First-principles data

With PBE+rVV10L, we obtain for brucite MgH2O2 (P-3m1) (-1% uniaxial strain along [11-20]) a volume of 8 Å³ per atom. In the lab, unstrained MgH2O2 (P-3m1) shows a volume of 8.20 Å³/atom (diffraction).